Computed values

r2SCAN predicts that MgO3Si (space group No. 12) (remark: without LO-TO splitting) has a highest Γ-point phonon frequency of 1048 cm⁻¹. Measurements on MgO3Si (R-3) find a highest zone-centre phonon of 802 cm⁻¹ (powder, 293 K, Raman spectroscopy).

r2SCAN predicts that Ca3Sn2Zn (space group No. 123) has a cell volume per atom of 27 Å³ per atom.

PBEsol predicts that zinc-blende SiGe (space group F-43m) (+1.2% shear strain between [001] and [110]) (remark: without LO-TO splitting) has a highest Γ-point phonon frequency of 408 cm⁻¹. As measured, Si0.5Ge0.5 (diamond-type random alloy, Fd-3m) has a highest zone-centre phonon of 490 cm⁻¹ (film, 300 K, Raman scattering).

r2SCAN-L predicts that Ge3PtSr (space group No. 107) has a cell volume per atom of 21 Å³ per atom.

r2SCAN gives CoRe2Sn3 (space group No. 65) (remark: doubtful: the cells may be in different spin or electronic states, so their differences needn't come from the stated change; without LO-TO splitting) a highest Γ-point phonon frequency of 223 cm⁻¹.

PBE0-1/3+SOC predicts that BiFTe (space group No. 186) ((0001)-plane biaxial strain: +1%) has a theoretical E_g (direct) of 2.297 eV, an E(ε) − E(0) of 1.406 meV atom⁻¹ and a ⟨σ_∥⟩ (tension positive) of 0.771 GPa.

r2SCAN+rVV10 predicts that Ti2GeO (space group R3m) has a formation energy of -1.5 eV/atom.

PBEsol predicts that BBrN2Sr2 (space group No. 166) has a cell volume per atom of 21 Å³ per atom.